First-principles data

LaCuSi (P63/mmc) was studied in PBEsol, where its calculated band gap equals 0.00 eV.

La$_3$Se$_4$ (I$\bar{4}$3d) was studied in PBEsol, where its bulk modulus equals 74 GPa.

When CsSmO2 (P63/mmc) is measured, the volume is 19.49 Å³/atom (diffraction). hexagonal CsSmO2 (P63/mmc) was studied in r²SCAN, where its volume equals 19.6 Å³/atom.

Within r²SCAN, with independent particles, TaNb$_3$Ga$_2$C$_2$ (P3m1) is found to have a film's extinction coefficient k at 193 nm of 2.44, a film's refractive index n at 193 nm of 2.11 and a thickness for an optical density of 3 at 193 nm of 43 nm.